compound; symmetry; case; method; remark; volume [Å³ per atom]; experiment
Mn1 O5 Se1; C2/c; -; PET-OMat-S (machine-learned potential); -; 13.0; -
As1 O1 Si1 V1; Pmma; -; DFT-PBEsol; -; 13.4; -
bismuth oxytelluride; I4/mmm; -; MACE-MPA-0 (machine-learned potential); -; 20.6; -
Au2 Cd2 La1; I4/mmm; -; GAM; -; 26.1; -
Lu1 N2 Y1; P-3m1; at 12 GPa; optB88-vdW; -; 13.2; -
Se1 Si1 Zn1; P3m1; at 1 GPa; SevenNet-0 (machine-learned potential); -; 18.3; -
Ag1 Cu1 O4 Te1; I-4; -; MACE-MPA-0 (machine-learned potential); doubtful: it relaxed to a cell whose proportions differ from the given one's by over 8%; 16.6; -
In1 Mn5; Cmmm; uniaxial strain ∥ [010]: -2%; MACE-MPA-0 (machine-learned potential); -; 13.1; -
RuB; P-6m2; at 4.5 GPa; DFT-PBEsol; -; 9.8; -
Se1 Te1 Zn2; P3m1; -; DFT-PBEsol; -; 25.1; -
Bi4 Br3 Ca4 I1 O8; Cm; -1.5% equibiaxial strain in (010); MACE-MPA-0 (machine-learned potential); -; 20.8; -
Ag1 Au1 Co4 Zr6; I4/mmm; uniaxial strain ∥ [001]: +0.5%; hybrid DFT (HSE06); -; 17.1; -
Cr2 Ge1 Mo1; Ama2; at 6 GPa; DFT (r2SCAN); -; 12.6; -
Hf2CrMn; Fm-3m; -3% uniaxial strain along [111]; MACE-MPA-0 (machine-learned potential); -; 16.1; -
lutetium polonide; Fm-3m; -; hybrid DFT (HSE06); -; 30.3; volume = 29.20 Å³/atom (diffraction)
Al1 As2 B3 N2; Pmm2; -; HSE06+D3; -; 14.5; -